Calculated properties

formula & symmetry & system & theory & result & measured \\
\hline
CaIn2 & P63/mmc & +2.4% biaxial strain in the (0001) plane & DFT-PBEsol & volume 27 Å3/atom & - \\
rock-salt ZnO & Fm-3m & - & optB88-vdW & calculated minimum vertical band gap 1.993 eV & ZnO (P63mc): band gap = 3.4 eV \\